Simulation summary

| crystal | space group | theory | result | observed |
|---|---|---|---|---|
| LaBN$_{2}$ | #36 | r2SCAN+rVV10 | D$_{calc}$ 5.54 g/cm3; decomposition energy ΔE$_{d}$ (compound minus competing phases) 63 meV per atom; E$_{coh}$ 6.59 eV atom⁻¹ | - |
| Cs$_{2}$Zr$_{11}$NbTe$_{8}$ | #51 | r2SCAN | net magnetic moment μ 0.00 Bohr magnetons per atom | - |
| Rb$_{2}$CaH$_{4}$ | #139 | r2SCAN | average volume per atom 21.2 Å^3/atom | volume = 21.43 Å³/atom (diffraction) |
| Li$_{7}$Mg$_{2}$Ga$_{7}$O$_{16}$ | #10 | r2SCAN | decomposition energy ΔE$_{d}$ (compound minus competing phases) 30 meV per atom; E$_{coh}$ 4.75 eV atom⁻¹ | - |
| LaAlH$_{6}$ | #166 | r2SCAN | D$_{calc}$ 3.69 g/cm3; decomposition energy ΔE$_{d}$ (compound minus competing phases) -52 meV per atom; E$_{coh}$ 3.12 eV atom⁻¹ | - |
| PdO$_{2}$ | #58 | r2SCAN | D$_{calc}$ 7.33 g/cm3; E$_{coh}$ 3.71 eV atom⁻¹ | PdO2 (rutile, P42/mnm): density = 7.44 g/cm³ (powder, pycnometric) |
| InP:Cd (N_Cd = 1.1×10¹⁵ cm⁻³, ε = +0.6%) | - | effective-mass theory with HSE06 parameters | root-mean-square radius 2.55 nm | - |
| BaAuSb(10-12) surface | #194 | PBE | work function 3.40 eV | - |
| EuIr$_{2}$As$_{2}$ | #129 | r2SCAN | formation enthalpy -0.74 eV atom⁻¹ | - |
| HgCd2F6 | Immm | r2SCAN+rVV10, averaged at 300 K | avg. m$_{h}$* 5.20 m_e | - |
| chalcopyrite LiAlTe$_{2}$ | - | r2SCAN+rVV10 | computed VBM–CBM gap 2.66 eV | - |
| Ga3InAs4 at +1% strain | - | HSE with spin-orbit coupling, exact exchange interpolated by composition | lowest X- or L-valley energy relative to the Γ conduction-band minimum 0.576 eV | - |
| Li$_{3}$Sr$_{4}$PdP$_{2}$ | #160 | r2SCAN | average volume per atom 26.7 Å^3/atom | - |
| ZnSe | - | r2SCAN+rVV10 | net magnetic moment μ 0.00 Bohr magnetons per atom | - |
| Be-doped (10^19.25 cm⁻³) BAs alloyed with 15% BP and grown at 900 °C with an anion share of 0.15 | - | HSE06 (33% exact exchange in cubic BN) defect energies in mass action | log10 of the p-type carrier density in 1/cm³ 19.25; log₁₀(solubility/cm⁻³) 18.98; chemical potential excess over saturation 0.130 eV | - |
| GaAlTe$_{5}$ | #82 | HSE06 | computed VBM–CBM gap 1.77 eV | - |